## Mo1 Ni3 O6 in C2
r2SCAN+U results
volume: 10.8 Å³ per atom

## BaCo2GeO6 in P63/m, no spin
r2SCAN+U results
volume: 13.0 Å³ per atom

## WOs in Pm-3m
r²SCAN results
volume: 15.2 Å³ per atom

## GaTiN2 in P3m1
r²SCAN results
volume: 10.4 Å³ per atom

## Ca1 Mn4 P4 Rb2 in I4/mmm
r2SCAN+rVV10 results
volume: 21.2 Å³ per atom

## Ge1 S2 in C2
HSE06 results
volume: 54.3 Å³ per atom
measured: Ge1 S2 (I-42d): volume 22.88 Å³/atom (diffraction)

## As1 In1 N4 Zn2 in Pmn21
r²SCAN results
volume: 12.3 Å³ per atom

## Al1 Fe3 O6 in R3
r²SCAN results
volume: 9.6 Å³ per atom

## Fe1 Sc1 Se3 in P-6m2
r2SCAN+rVV10 results
volume: 23.0 Å³ per atom

## Mo2 O7 Sr1 in P4/mbm
r²SCAN results
volume: 16.7 Å³ per atom

## Al1 Li1 S2 in Pna21
r²SCAN results
volume: 19.9 Å³ per atom

## Ca2 O3 Zr1 in C2/m
r²SCAN results
volume: 13.9 Å³ per atom

## Ag4 Bi2 Mg1 in R-3m
r2SCAN+rVV10 results
volume: 21.5 Å³ per atom

## MnCo2Ir in Pmmm
r²SCAN results
volume: 12.3 Å³ per atom

## Ga1 O4 Y1 Zn1 in C2/m
r²SCAN results
volume: 12.2 Å³ per atom

## In3 Ni1 O6 in Pcca
r2SCAN+U results
volume: 12.2 Å³ per atom

## Ba6 Nb9 O30 Ru1 in Cmm2
r²SCAN results
volume: 13.9 Å³ per atom

## MnCo2CuInSi in Pmmn
r²SCAN results
volume: 13.3 Å³ per atom

## Co1 Cu9 O5 in P2/c
r2SCAN+rVV10 results
volume: 12.6 Å³ per atom

## Ge1 S6 Si1 Sn1 in P1
r2SCAN+rVV10 results
volume: 23.0 Å³ per atom

## Sr3Fe2O5 in Cmmm
r2SCAN+U results
volume: 14.2 Å³ per atom

## Co1 H1 O2 in R3m, non-spin-polarized
r2SCAN+U results
volume: 7.7 Å³ per atom
measured: Co1 H1 O2 (P63/mmc): volume 7.77 Å³/atom (diffraction)

## Bi2 Ga1 Zr5 in I4/mcm
r2SCAN+rVV10 results
volume: 22.0 Å³ per atom

## Fr2 Te1 in P63/mmc
r2SCAN+rVV10 results
volume: 49.6 Å³ per atom

## C2 Ni2 Y1 in Pm
r²SCAN results
volume: 11.9 Å³ per atom

## η-Nb3Cr3C
r²SCAN results
volume: 13.6 Å³ per atom

## Li4 O3 in Pnma
r²SCAN results
volume: 9.0 Å³ per atom

## Ag5 N1 O1 P1 Sb1 in P1
r2SCAN+rVV10 results
volume: 17.0 Å³ per atom

## Co1 Fe5 N2 Pd2 in I4/mmm
r²SCAN results
volume: 11.3 Å³ per atom

## Ba1 Cs1 F22 H6 N1 Si2 in P1
r²SCAN results
volume: 13.9 Å³ per atom

## Ge1 Mn1 O5 Sr1 in P63/mmc
r2SCAN+U results
volume: 11.9 Å³ per atom

## Ag3 Ga1 O4 Pd1 in C2/m
r²SCAN results
volume: 13.2 Å³ per atom